DFT results

Within PBEsol, wurtzite ZnSe (P63mc) is found to have a computed band-gap energy of 1.41 eV. As measured, it has a band gap of 2.83 eV (wurtzite, 300 K, direct).
ScInAl2N4 (Pm) (+1.5% biaxial strain in the (100) plane) was studied in PBE, where its computed band-gap energy equals 2.07 eV.
tetragonal germanium(IV) oxide (under biaxial strain of -1% in the (001) plane) was studied in HSE06@PBE, where its computed band-gap energy equals 3.06 eV. In the lab, unstrained GeO2 (rutile, P42/mnm) shows a band gap of 4.68 eV (10 K, optical absorption).
Within HSE06@PBE, SnWO5 (Pmc21) (-2% uniaxial strain along [001]) is found to have a computed band-gap energy of 3.34 eV.
B1 sodium bromide (-3.6% (001) biaxial strain, out-of-plane dimension fixed) was studied in LAK, where its computed band-gap energy equals 5.65 eV. As measured, unstrained NaBr (rock-salt, Fm-3m) has a band gap of 7.5 eV (approximate).
Within PBE0@PBE, SnGeN₂ (Ima2) (under biaxial strain of +1% in the (001) plane) (remark: doubtful: the step to a band edge, which was taken from another method's bands, may not hold here) is found to have a computed band-gap energy of 2.15 eV.
titanium orthosilicate (TiSiO₄) (F4̄3m) (initialized in the F4̄3m phase) was studied in PBE+U, where its computed band-gap energy equals 4.06 eV.
Within PBEsol, luzonite-type GaIn₃As₄ (P4̄3m) (under biaxial strain of -1.5% in the (001) plane) is found to have a computed band-gap energy of 0.00 eV. In experiments on unstrained GaIn3As4 (alloy, F-43m), the band gap is 0.57 eV (13 K, photoluminescence).
YTaO4 (P-4m2) (at 4 GPa) was studied in GW (G0W0@PBE), where its computed band-gap energy equals 3.68 eV. When YTaO4 (phase not stated) at ambient pressure is measured, the optical gap is 5.2 eV (luminescence excitation spectrum).
Within HSE06, a 2D form of GeSb₂Se₂Te₂ is found to have a computed band-gap energy of 0.79 eV.
Zn₂HgCdS₄ (P3m1) (under biaxial strain of -3% in the (0001) plane) was studied in HSE06, where its computed band-gap energy equals 1.58 eV.
LuRh2InBi (I4mm) was studied in r2SCAN, where its computed band-gap energy equals 0.00 eV.
TiZr₃O₆Te₂ (Pm) was studied in PBEsol (remark: doubtful: the gap is so narrow that the bands may be crossed or inverted), where its computed band-gap energy equals 0.04 eV.
Hf₂CaBaO₆ (P4/mmm) (pressurized to 3 GPa) was studied in LAK, where its computed band-gap energy equals 4.42 eV.
GeSi₂O₆ (C2) was studied in HSE06@PBE, where its computed band-gap energy equals 6.30 eV.
TiZrBa₂O₆ (P4/mmm) was studied in r2SCANh, where its computed band-gap energy equals 2.98 eV. As measured, TiZrBa2O6 (alloy, Pm-3m) has a band gap of 3.3 eV (diffuse reflectance).
Mg3SSe2 (P3m1) (-0.5% uniaxial strain along [11-20]) was studied in PBE0@PBE, where its computed band-gap energy equals 4.19 eV.
Zn₂MgO₃ (C2/m) (under biaxial strain of +1.5% in the (001) plane) was studied in PBEsol, where its computed band-gap energy equals 1.43 eV. Measurements on Zn2MgO3 (alloy, P63mc) find a band gap of 3.99 eV (film, optical transmission).
Within PBEsol+SOC, zinc blende SiGe is found to have a computed band-gap energy of 0.47 eV. Experiment gives Si0.5Ge0.5 (alloy, amorphous) an optical gap of 1.45 eV (film, hydrogenated a-Si,Ge:H, about 50 at.% Ge, glow discharge, Tauc plot).
hafnium(IV) silicate (HfSiO₄) (F4̄3m) (under biaxial strain of -1.5% in the (001) plane) was studied in GLLB-SC, where its computed band-gap energy equals 9.47 eV. In experiments on unstrained HfSiO4 (amorphous), the band gap is 6.0 eV.
orthorhombic tridymite (silicon(IV) oxide) (C222₁) (+2% uniaxial deformation along [010], cell otherwise fixed) was studied in PBE+D3, where its computed band-gap energy equals 5.52 eV. When unstrained SiO2 (phase not stated) is measured, the band gap is 9.0 eV (300 K).
scrutinyite-type tin(IV) oxide was studied in HSE06@PBE, where its computed band-gap energy equals 2.61 eV. Measurements on SnO2 (Pbcn) find a band gap of 3.74 eV (film, optical transmission).
AlCu₂Pt (Cmmm) (in the unit cell of NiCu₂Al) was studied in vdW-DF-cx, where its computed band-gap energy equals 0.00 eV.
Ge3Si5 (P3m1) was studied in HSEsol, where its computed band-gap energy equals 0.86 eV.